First-principles data

When Hf2ZrNbO8 (space group Pmm2) is calculated with MACE-MPA-0 (machine-learned potential), the average volume per atom is 11.3 Å³/atom.
We ran GGA-PBEsol on perovskite potassium zinc fluoride (space group #221) and found that its average volume per atom is 13.4 Å³/atom. Measurements on it find a volume of 13.29 Å³/atom (diffraction).
When tetragonal SnCdO2 (space group #99) is calculated with PBE+D3(BJ), the average volume per atom is 17.0 Å³/atom.
We ran PET-OMat-S (machine-learned potential) on tetragonal distrontium rhodate (Sr2RhO4) (space group #139) (at 3 GPa) and found that its average volume per atom is 13.7 Å³/atom.
We ran LAK on Sr2TiPbO6 (space group Fm-3m) and found that its average volume per atom is 13.8 Å³/atom.
When rhombohedral ordered SnS0.75Se0.25 (space group #166) is calculated with PET-OMAD-S (machine-learned potential), the average volume per atom is 24.3 Å³/atom.
When tetragonal TiMoN (space group #109) (-1.2% uniaxial strain along [100]) is calculated with GGA-PBE, the average volume per atom is 12.2 Å³/atom.
When SnSiO4 (space group Cc) (+2.4% uniaxial strain along [010]) is calculated with GGA-PBEsol, the average volume per atom is 17.2 Å³/atom.